Simulation summary

Formula	Space group	Case	lab value	Method	Remark	Average volume per atom [Å3/atom]
PbMgSnHgTe4	P2/m	-	-	hybrid DFT (HSE06)	-	30.3
MgHf3N4	No. 221	-	-	HSE12s	-	11.2
Ta2Cu3IrAl2	P4mm	-	-	MACE-MPA-0 (machine-learned potential)	-	14.2
Y2PdAg	No. 38	-	-	SOGGA	-	22.4
ordered Sn0.25Ge0.625Si0.125	No. 156	-	-	optPBE-vdW	-	26.7
YScAl2N4	No. 10	biaxially strained by +2.4% in the (001) plane	-	DFT (PBEsol)	-	10.9
GeSi2	No. 74	2 GPa	-	DFT-LDA	-	20.1
LaNi	No. 63	-	-	DFT (r2SCAN)	-	22.7
In2S	No. 12	-	-	DFT (PBEsol)	-	24.9
ordered CsYS1.5Te0.5	No. 156	biaxially strained by -4.5% in the (0001) plane	-	DFT (PBEsol)	-	28.1
Mg2HgGe	No. 225	-	-	DFT (PBEsol)	-	19.7
AgBrCl	No. 10	-	-	r2SCAN+D3(BJ)	-	25.8
Hf5Ni3	No. 123	-	-	HSEsol+SOC	-	17.0
LaGaSe2	No. 4	biaxially strained by +3% in the (001) plane	-	DFT (r2SCAN)	-	26.4
NbCr3C4	No. 221	-	-	DFT (r2SCAN)	-	9.7
K2NaBi	P63/mmc	-1% biaxial strain in the (0001) plane	-	DFT (PBEsol)	-	38.2
TiO2-II	No. 60	+1.2% strain applied along the [010] axis	unstrained TiO2 (P42/mnm): volume = 10.41 Å³/atom (diffraction)	Buckingham (force field)	-	10.0
YSc2In3N6	P-3m1	-	-	DFT (PBEsol)	-	12.4
Ca2FeO3	No. 71	-	-	BEEF-vdW	not the ground state	13.0
Ag2HgSiSTe3	No. 8	-	-	DFT-LDA	-	27.5
BaMgAu2Zn2	No. 164	-	-	MACE-MPA-0 (machine-learned potential)	-	23.1
Mg2YAg3	No. 123	-	-	OFR2	-	19.4
Zn3Y	Pm-3m	-	Zn3Y (Pnma): volume = 18.62 Å³/atom (diffraction)	WC	-	18.1
TiMoCu	No. 129	-	-	PET-OMat-S (machine-learned potential)	-	14.7